Compound & Symmetry & System & Method & Remark & Result & experiment \\
\hline
tetragonal BaTiO3 with a 180° domain wall parallel to (110) & - & ε11 = ε22 = -1%, P ∥ x3 & HSE06 on r²SCAN+rVV10 geometries & not checked against measurements; may not be converged with the cell's length & activation energy per unit area for moving the entire domain wall one step 58.0 mJ/m² & - \\
non-crystalline Si3N4 with 4.3 surface NH2 and 4.3 surface NH per square nanometer & - & reaction [C6H5S]* + HfCp(NMe2)3 → NMe2* + [C6H5S]Hf(C5H5)(NMe2)2 (HfCp(NMe2)3 = (cyclopentadienyl)tris(dimethylamido)hafnium) at a full inhibitor layer of benzenethiol (bound by PhSH + NH2* → C6H5S* + NH3; 3.4 per nm²), less one molecule per cell,, in-plane cell area 1.16 nm², pressure of the gas 10 Pa & transition-state theory on HSE06-D3(BJ)//r²SCAN+rVV10 & not checked against measurements; from a constrained structure, not a true saddle; its edge-sharing tetrahedra may be unusually reactive; one patch of a glass that a learned potential made; the slab has a lower form; with estimated vibrations & log10 of the rate constant from the adsorbed state in s⁻¹ at 250 °C -29.7 & - \\
low-density amorphous InGaZnO4 (5.24 g/cm³) & - & H atom (neighbours Ga at 1.55 Å (which has 4 O); nearest O at 2.57 and 2.61 Å) at interstitial H (charge -1; as H on metal; nearest metals Ga at 1.5 Å, Zn at 2.7 Å, Ga at 2.8 Å, Ga at 3.0 Å and In at 3.0 Å) & HSE06 on r²SCAN geometries & such values missed their lab check, which had only other elements; a learned potential made the glass; usually not the lowest form at this charge & ²H NMR quadrupolar coupling parameter C_Q 0.076 MHz; quadrupole asymmetry parameter η 0.08 & - \\
Os on W's site in free-standing monolayer 2H-WSe2 & - & - & dielectric-dependent range-separated hybrid r²SCAN & such values missed their lab check & (-1/0) acceptor level above the valence band 2.22 eV; (-1/0) acceptor level below the conduction band 0.36 eV; ε(0/-1) − E_vac -3.55 eV & - \\
alpha-Al2O3 & R-3c & vacancy of O, charge -1, spin 1/2, about C1 symmetry, nucleus: Al with 5 O at 1.89 to 2.04 Å, with the most spin & DD-PBE0 on HSE06 geometries & this charge is never the stable one & aluminum-27 nuclear quadrupole coupling eQV_zz/h -9.39 MHz; net spin within the atom's Voronoi cell 0.236 electrons & - \\
zinc-blende Si0.5Ge0.5 & - & vacancy-B pair (VGe–BSi), chemically ordered alloy, total spin moment of 1 μ_B in the 0 charge state and 0 μ_B in the -1 charge state & HSE06 & the same atoms are lower as another defect; the spin is unsure; such energies were too low in their lab check & vertical emission energy for radiative electron capture at charge state 0 0.34 eV; vertical optical ionization energy, electron to the conduction band, initial charge state -1 0.88 eV; Eem for hole capture at q = -1 (vertical, if radiative) 0.22 eV; vertical valence-band-to-defect transition energy, initial charge 0 0.75 eV & - \\
silicon adatom on the mixed ruthenium–silicon termination of CsCl-type RuSi(211) & - & ideal truncation of the bulk crystal & RPBE + transition-state theory with r²SCAN vibrations & the same calculation in r2SCAN missed its lab check on pure metals' adatoms; this ideal face wouldn't be stable in equilibrium & log10 of the single-defect diffusivity in the [01-1] direction in cm² s⁻¹ at 300 °C -12.5 & - \\
NH2(ads) on Ir(111) & - & in-plane cell area 1.03 nm² & optB88-vdW//rev-vdW-DF2 & - & E_form per adsorbate (mean, 15.5 nm⁻², reference states NH3(g), H2(g)) 0.25 eV & - \\
gaseous GaF2Br & - & - & RPBE//r²SCAN+rVV10 & only r2SCAN+rVV10 has a lab check's verdict & ΔE for 2 monomers → dimer, per dimer -1.08 eV & - \\
α-quartz GeO2 & P3121 & B dopant on a Ge site (BGe), charge +1, spin 1, about C1 symmetry, nucleus: B with 4 O at 1.38 to 1.56 Å, part of the defect, 1.56 Å from the atom with the most spin & DD-PBE0 on HSE06 geometries & a lower, rearranged state exists & isotropic ¹¹B hyperfine coupling constant -20.1 MHz; axial part b of the boron-11 hyperfine tensor (where A∥ = a + 2b) 0.93 MHz; ¹¹B quadrupolar coupling constant CQ -1.46 MHz; net spin within the atom's Voronoi cell -0.037 electrons & - \\
a free-standing (-111) film of 5 cation layers cut from monoclinic (P21/c) Hf0.5Zr0.5O2 & - & Hf and Zr in alternate planes, 2×1 cell, bare & r²SCAN+rVV10 & this method missed its lab check & bulk-referenced out-of-plane strain between cation planes 1 and 2 (labeled from the surface, two-face average) 0.5 %; bulk-referenced out-of-plane strain between cation planes 2 and 3 (labeled from the surface, two-face average) 0.2 % & - \\
isolated neutral Ge–Pd atom pair & - & lowest-energy state found, with respect to the isolated atoms & scalar-relativistic LDA & not checked against measurements & interaction energy at a separation of 0.3 Å 9133.0 eV; interaction energy at a separation of 0.35 Å 6093.8 eV; interaction energy at a separation of 0.4 Å 4250.8 eV; interaction energy at a separation of 0.45 Å 3069.4 eV; interaction energy at a separation of 0.5 Å 2189.5 eV; interaction energy at a separation of 0.6 Å 1159.2 eV & - \\
amorphous InGaZnO_x (In/Ga/Zn molar ratio 2/1/1) & - & O atom (bonded to 2 In and 2 Zn; 3.27 Å from the defect) at an O vacancy holding one H (charge -1; as H on metal; the missing O was bonded to 3 In and 1 Zn; nearest metals Zn at 1.9 Å, In at 2.2 Å, In at 2.2 Å, In at 2.8 Å and Zn at 3.5 Å) & HSE06 on r²SCAN geometries & such values missed their lab check; a learned potential made the glass; it may ionize in a larger cell; metals trap two of the electrons, and in HSE06 such forms are almost never as stable as charge +1 & oxygen-17 quadrupolar coupling C_Q -2.34 MHz & - \\
H2* → 2 H* on C2H5-precovered Ru(10-15) (5.9 C2H5/nm²) & - & in-plane cell area 1.35 nm² & optB88-vdW//rev-vdW-DF2 & not checked against measurements; the layer rearranges into a lower form than its reference; it may split as it lands; the search may have missed a lower arrangement of the layer & ΔrE for separately adsorbed species -0.85 eV & - \\
gas-phase reaction NbH(OEt)4 → Nb(OEt)3 + EtOH & - & - & transition-state theory on ωB97M(2)//PBE0-D3(BJ) & not checked against measurements; the saddle lies below the separated products & log10 of the first-order rate coefficient at the high-pressure limit, in s⁻¹, at 200 °C -8.7; log10 of the first-order rate coefficient at the high-pressure limit, in s⁻¹, at 300 °C -4.8; log10 of the first-order rate coefficient at the high-pressure limit, in s⁻¹, at 400 °C -2.0 & - \\
the gas-phase dissociative electron attachment e⁻ + FeH(CO) → Fe(CO)⁻ + H & - & - & ωB97M-V//ωB97X-D3(BJ) & not checked against measurements; spin-contaminated & thermochemical onset at 0 K 2.31 eV & - \\
antifluorite Rh2P & - & - & rev-vdW-DF2 & - & volume per atom 14.1 Å³ per atom & volume 13.90 Å³/atom (diffraction) \\
yttrium- and gallium-doped Pca2_1 Hf0.5Zr0.5O2 with the two dopants on 3.12% and 3.12% of the cation sites respectively and 1.56% of the O sites vacant for charge compensation & - & 0 GPa, one Hf15Zr15YGaO63 quasirandom supercell, lowest of the unconstrained ferroelectric switching paths found, 32 formula units & HSE06 on r²SCAN+rVV10 geometries & not checked against measurements & ΔEsw (switching barrier) 31.9 meV per formula unit & - \\
one Cl atom on free-standing pristine monolayer h-BN & - & where it lands & r²SCAN+rVV10 & - & maximum guest harmonic frequency in the rigid-sheet approximation 143 1/cm & - \\
m-HfO2 & - & vacancy-F pair (VO–FO), charge +1, on the O site with 4 Hf at 2.14 to 2.25 Å and the O site with 3 Hf at 2.04 to 2.14 Å, atom: O with 4 Hf at 2.12 to 2.29 Å, 2.5 Å from the defect & PBEsol ΔSCF on r²SCAN geometries & such values missed their lab check & O 1s core-level shift relative to the same site in the perfect crystal 0.40 eV; O 1s core-level binding energy shift relative to the average over O sites in the perfect crystal 0.63 eV & - \\
N adsorbed on Si(110):H, one H per top Si atom & - & adsorbate loading of 0.80 per nm² & HSE06-D3//r²SCAN+rVV10 & not checked against measurements; at best metastable, as a reacted form is lower in r2SCAN+rVV10; a bond of the surface opens & E_ads (negative for stable adsorption) -3.90 eV; E_ads (vs. ½ N2) 1.01 eV & - \\
reaction in which H3PO4 cleaves the Zr–N bond of Zr(OH)3-NHZr(OH)3, a model fragment of an oxidised zirconium nitride surface, in an aqueous medium & - & 3 added explicit waters, c(etchant) = 1 mol/L, via initial addition of the new group to the metal & PBE0-D3(BJ)/SMD//B3LYP-D4 & this method missed its lab check; includes the metal's uptake of water; the metal may hold too few waters; forms with a further bridge, which can be much lower, were left out & relative Gibbs energy of the pre-reactive complex (25 °C, separated reactants as zero) -140.7 kJ/mol; activation free energy from the separated reactants to the first transition state (Zr–O bond formation) at 25 °C -137.1 kJ/mol; relative Gibbs energy ΔG of the intermediate (bond uncleaved, incoming non-water group bound to the metal, 25 °C, separated reactants as zero) -176.1 kJ/mol; free energy of the product complex with respect to the isolated reactants at 25 °C -211.1 kJ/mol & - \\
monoclinic ZrO2 & - & H-vacancy pair (H_i–V_Zr), lowest-energy structure taken separately for each charge & HSE06 & not checked against measurements & defect relaxation volume in charge state -3 at EF = E_VBM 5.3 Å3; V_rel (q = -3, EF = CBM) 7.0 Å3; linear strain dependence of the formation energy under in-plane biaxial tension on (001), defect charge -3, Fermi level pinned at the valence band edge -200 meV/%; formation energy strain slope, uniaxial tension ∥ [100], q = -3, EF − E_VBM = 0 -141 meV/% & - \\
the gas-phase dissociative electron attachment e⁻ + FeF(CO)4 → Fe(CO)4 + F⁻ & - & - & ωB97M-V//ωB97X-D3(BJ) & not checked against measurements; a ground state's spin is unsure & thermochemical onset at 0 K 0.63 eV & - \\
isolated neutral Ba–Tl atom pair & - & for the lowest-energy unrestricted determinant found & scalar-relativistic ωB97M-V & unlike r2SCAN's & excess of α over β electrons at an interatomic distance of 0.8 Å 5; excess of α over β electrons at an interatomic distance of 1 Å 3; excess of α over β electrons at an interatomic distance of 2.2 Å 1 & - \\
NHNH* → 2 NH* on W(110) & - & - & harmonic transition-state theory on RPBE//rev-vdW-DF2 & - & 200 °C forward rate constant, log10(k/s⁻¹) 12.0; 300 °C forward rate constant, log10(k/s⁻¹) 12.2; 400 °C forward rate constant, log10(k/s⁻¹) 12.4; log10(k_rev/s⁻¹) at 300 °C, per site at unit coverages -10.6; log₁₀ of the surface reaction probability per collision from the gas phase at 300 °C 0.0 & - \\
polar orthorhombic (Pca21) Hf0.5Zr0.5O2 with Gd on 6.25% of the cation sites and F on 3.12% of the anion sites & - & stress-free, one quasi-random Hf15Zr15Gd2O62F2 cell & HSE06 & - & average clamped static dielectric constant 22.5; ε11^S (static, a = long axis) 19.5; static dielectric tensor component ε22 at constant strain 24.0; static relative permittivity εr along the polar c-axis at constant strain 24.1 & - \\
amorphous InGaZnO_x (In/Ga/Zn molar ratio 1/4/1) & - & hydroxyl's O at interstitial H (charge -1; with two electrons trapped on metals) & HSE06 on r²SCAN geometries & such values missed their lab check; a learned potential made the glass; some sites may ionize in a larger cell; some sites include a lasting rearrangement of the glass; most sites are probably less stable than at charge +1 & average absolute ¹⁷O quadrupole coupling constant C_Q for 8 sites 6.09 MHz; ¹⁷O C_Q magnitude (min of 8 sites) 4.63 MHz; upper end of the range of ¹⁷O C_Q magnitudes across 8 sites 7.70 MHz; 1σ dispersion in the magnitude of C_Q (e²qQ/h) for ¹⁷O over 8 sites 1.10 MHz & - \\
non-crystalline SiO2 with 4.1 surface OH groups per square nanometer & - & reaction O-[C4H12NSi]* + HfCp2Cl2 → O-Hf(C5H5)2Cl* + [C4H12NSi]Cl (HfCp2Cl2 = dichlorobis(cyclopentadienyl)hafnium) at a full inhibitor layer of bis(dimethylamino)dimethylsilane (bound by SiMe2(NMe2)2 + H* → SiC4H12N* + C2H7N; 2.1 per nm²), in-plane cell area 1.45 nm², pressure of the gas 10 Pa & transition-state theory on HSE06-D3(BJ)//r²SCAN+rVV10 & not checked against measurements; a higher saddle may lie on the way; one patch of a glass that a learned potential made; the slab has a lower form; with estimated vibrations & lg(r_net / s⁻¹) per site, competing pathways excluded, T = 150 °C -31.2; lg(r_net / s⁻¹) per site, competing pathways excluded, T = 250 °C -25.9; lg(r_net / s⁻¹) per site, competing pathways excluded, T = 350 °C -22.2 & - \\
fragmentation of adsorbed CH3NC(CH2)N into CH2CN and CH3N adspecies on Al-terminated RuAl(100) & - & - & harmonic transition-state theory on rev-vdW-DF2 & this method missed its lab check on barriers & 200 °C forward rate constant, log10(k/s⁻¹) -0.1; 300 °C forward rate constant, log10(k/s⁻¹) 2.3; 400 °C forward rate constant, log10(k/s⁻¹) 4.1; log10(k_rev/s⁻¹) at 300 °C, per site at unit coverages 8.8 & - \\
amorphous InGaZnO_x (In/Ga/Zn molar ratio 3/1/1) & - & In atom (bonded to 6 O; 3.08 Å from the defect) at interstitial H (charge +1; as a hydroxyl; nearest metals Zn at 2.4 Å, In at 2.6 Å, Ga at 2.7 Å, In at 3.1 Å and In at 3.1 Å) & r²SCAN & not checked against measurements; a learned potential made the glass; without the cell's charged background, about 0.2 eV higher per unit of positive charge; with the core hole its sign may differ & initial-state indium 1s core-electron binding energy minus its mean value in the film without defects -0.03 eV; change in the atom's initial-state In 1s binding energy on introducing the defect 0.06 eV & - \\
InP & - & vanadium dopant on an In site & DD-RSH-CAM & less sure for a partly filled d or f shell; a charge may not be stable; this method missed its lab check & (-1/0) acceptor level above the valence band 1.44 eV; (-1/0) acceptor level below the conduction band 0.01 eV & - \\